Simulation summary

formula & symmetry & case & method & calculated energy gap [eV] & observed \\
\hline
tetragonal ZnCu$_{2}$SnO$_{4}$ & #99 & pressurized to 4.5 GPa & rev-vdW-DF2 & 0.00 & - \\
monoclinic ordered W$_{0.5}$Mo$_{0.5}$Te$_{2}$ & #8 & -0.8% axial strain in the [010] direction & PBE & 0.83 & - \\
orthorhombic ordered Zr$_{0.5}$Hf$_{0.5}$Si & #59 & - & r2SCAN & 0.00 & - \\
BiSb5Te9 & - & sheet & LAK & 0.83 & - \\
monoclinic TaNb$_{5}$AsP$_{5}$ & #8 & - & PBEsol & 0.00 & - \\
monoclinic SiCl$_{3}$ & #12 & - & SCAN & 5.36 & - \\
trigonal ordered HfS$_{1.8}$Se$_{0.2}$ & #156 & - & HSE06@PBE & 1.21 & - \\
orthorhombic La$_{2}$Ag$_{3}$Cu$_{3}$Al$_{4}$ & #38 & +1.6% axial strain in the [010] direction & PBE+D3(BJ) & 0.00 & - \\
cubic perovskite SrFeO$_{3}$ & - & - & revPBE & 0.00 & SrFeO3 (Pm-3m): band gap 0.0 eV (film, ellipsometry) \\
SnGeSi2O8 & Pm & +1.5% biaxial strain in the (001) plane, other dimensions held & HSE06@PBE & 3.83 & - \\
cubic BaSrHfSnO$_{6}$ & #216 & - & r²SCAN+rVV10 & 4.48 & - \\
spinel CdIn$_{2}$O$_{4}$ & #227 & +2.4% equibiaxial strain in (001), other strain components zero & AM05 & 0.67 & - \\
NbVO5 & Cm & +1.6% biaxial strain in the (001) plane, other dimensions held & HSEsol & 3.03 & - \\
orthorhombic Ba$_{2}$SrTi$_{3}$O$_{9}$ & #65 & - & PBE & 1.68 & - \\
hexagonal Ba$_{4}$Ta$_{2}$O$_{9}$ & #176 & ε$_{biax}$ = -1.2% in the (0001) plane & HSEsol & 5.62 & - \\
rhombohedral YAlSe$_{3}$ & #155 & - & LDA & 1.01 & - \\